DFT results

RhNiCuAl₃ (P4mm, tetragonal); DFT-r2SCAN (remark: without LO-TO splitting); highest Γ-point phonon frequency: 383 cm^-1
Ga₂Al₃N₅ (R3m, rhombohedral), -3.6% biaxial strain in the (0001) plane; DFT-r2SCAN; calculated lowest direct band-gap energy E_dir: 3.511 eV [experiment: Ga2Al3N5 (alloy, P63mc): band gap 5.0 eV (film, 10 K, band-edge photoluminescence peak)]
Mo₈FeW (P-1, triclinic); PET-OMat-S (machine-learned potential) (remark: not the ground state); arithmetic mean of the Voigt and Reuss shear moduli: 102.1 GPa; Hill-averaged Young's modulus: 266.7 GPa; Poisson's ratio (Voigt–Reuss–Hill average): 0.306; speed of sound (longitudinal, polycrystalline): 5.808 km s⁻¹; polycrystalline shear wave velocity: 3.072 km s⁻¹; elastic Debye temperature θD: 410.4 K
Be2HgZnS4 (R3m); DFT-r2SCAN; minimum optical phonon frequency ω_min at the Γ point (imaginary modes negative): 31.17 cm^-1; ε∞ (isotropic average): 5.892; zero-frequency electronic refractive index (directional average): 2.427